Computed values

We ran DFT (r2SCAN) on tetragonal SnSiS in P4/nmm, tetragonal and found that its computed energy gap is 0.00 eV.

When trigonal Cd3SeTe2 in P3m1, trigonal is calculated with PBE+D3, the computed energy gap is 0.29 eV.

We ran vdW-DF-cx on C15 CaIr2 in Fd-3m and found that its computed energy gap is 0.00 eV. In experiments on it, the band gap is 0 eV (C15, a metal, no gap).

When B20 MnSi in P2_13, cubic (-1.6% equibiaxial strain in (001)) is calculated with DFT (PBE), the computed energy gap is 0.00 eV. In the lab, unstrained MnSi (P213) shows a band gap of 0 eV (a metal, no gap).

When In2PCl in Pmn21 is calculated with HSE06@PBE, the computed energy gap is 0.87 eV.

We ran HSE06@PBE on a free-standing 2D crystal of Ga4Te2SeS (uniaxial ε = +2% along the shortest lattice translation) and found that its computed energy gap is 2.10 eV.

When Li2S in Fm-3m is calculated with DFT-LDA, the computed energy gap is 3.12 eV.

We ran PBE+D3(BJ) on Ga2Al2N3As in P3m1 (+3.6% shear strain between [0001] and [1-100]) and found that its computed energy gap is 0.00 eV.

When La3YO6 in P3m1 (+1% biaxial strain in the (0001) plane) is calculated with DFT (r2SCAN), the computed energy gap is 4.26 eV.

When Fe6PtCo in P4/mmm is calculated with DFT (PBEsol), the computed energy gap is 0.00 eV.

We ran HSE06@PBE on monoclinic GaAlO3 in Cm, monoclinic and found that its computed energy gap is 4.76 eV. Experiment gives GaAlO3 (alloy, R-3c) a band gap of 6.45 eV (film, XPS energy-loss onset).

When rutile (TiO2) ((100) in-plane biaxial strain of +3%, no out-of-plane cell relaxation) is calculated with DFT (r2SCAN), the computed energy gap is 2.12 eV. In experiments on unstrained TiO2 (rutile, P42/mnm), the band gap is 3.02 eV.

We ran hybrid DFT (HSE06) on 4H-Ge (+1.2% equibiaxial strain in (0001)) (remark: doubtful: the step to a band edge, which was taken from another method's bands, may not hold here) and found that its computed energy gap is 0.00 eV.

We ran DFT (PBE) on cubic Y4Sb2Te3 in P-43m, cubic (external pressure of 8 GPa) and found that its computed energy gap is 0.00 eV.

We ran LDA+SOC on matlockite (PbFCl) and found that its computed energy gap is 3.05 eV. Experiment gives it a band gap of 5.2 eV (single crystal, reflection spectroscopy).

We ran DFT (PBE) on triclinic LiNbOH3 in P-1, triclinic and found that its computed energy gap is 0.00 eV.

When orthorhombic GeSi3O8 in Cmmm, orthorhombic (+3% equibiaxial strain in (001)) is calculated with GLLB-SC, the computed energy gap is 6.08 eV.

When trigonal InGaN2 in P3m1, trigonal is calculated with hybrid DFT (HSE06), the computed energy gap is 1.27 eV. In experiments on In0.5Ga0.5N (alloy, wurtzite, P63mc), the band gap is 1.75 eV (film, 295 K, optical absorption).

When trigonal GaAl2Sb3 in P3m1, trigonal is calculated with GW (G0W0@PBE), the computed energy gap is 1.13 eV.

We ran LDA+U on rhombohedral HgCl2 in R-3m, rhombohedral and found that its computed energy gap is 1.70 eV. In the lab, HgCl2 (Pnma) shows a band gap of 4.4 eV.

When cubic Mn4N in Pm-3m, cubic is calculated with DFT-LDA, the computed energy gap is 0.00 eV.

When La2LuAlO6 in C2/m is calculated with HSE06@PBE, the computed energy gap is 5.94 eV.

When orthorhombic SiGe in Pmm2, orthorhombic ((001) in-plane biaxial strain of +3%, no out-of-plane cell relaxation) is calculated with B3LYP, the computed energy gap is 1.45 eV. Experimentally, Si0.5Ge0.5 (alloy, amorphous) has an optical gap of 1.43 eV (film, hydrogenated a-Si,Ge:H, about 50 at.% Ge, magnetron sputtered, Tauc plot).

We ran revPBE on a free-standing 2D crystal of VOBr (+1% in-plane biaxial strain) and found that its computed energy gap is 0.00 eV.

We ran PBE0+D3(BJ) on trigonal In3Sb2As in P3m1, trigonal and found that its computed energy gap is 0.00 eV.

We ran DFT (PBE) on rhombohedral GaAlNAs in R3m, rhombohedral ([0001] axis strained uniaxially by +1%) and found that its computed energy gap is 0.00 eV.

When α-GeTe in R3m, rhombohedral ([0001] axis strained uniaxially by +1.2%) is calculated with DFT (PBE), the computed energy gap is 0.40 eV. In experiments on unstrained GeTe (R3m), the optical gap is 0.8 eV (crystalline, approximate absorption edge, probably Burstein-shifted above the true gap).

We ran hybrid DFT (HSE06) on a free-standing 2D crystal of PbSe and found that its computed energy gap is 1.68 eV.

We ran DFT (PBE) on Hf2ZrSnS8 in P2/m (+2.4% biaxial strain in the (001) plane) and found that its computed energy gap is 0.00 eV.

When Cu3Au-type Pt3In is calculated with AM05, the computed energy gap is 0.00 eV. In experiments on it, the band gap is 0 eV (Cu3Au type, a metal, no gap).

When cubic Sn2ScTaO6 in Fm-3m, cubic (external pressure of 10 GPa) is calculated with hybrid DFT (HSE06), the computed energy gap is 2.71 eV.

We ran SCAN on C15 ThRu2 (-1% equibiaxial strain in (001)) and found that its computed energy gap is 0.00 eV. As measured, unstrained ThRu2 (Fd-3m) has a band gap of 0 eV (a metal, no gap).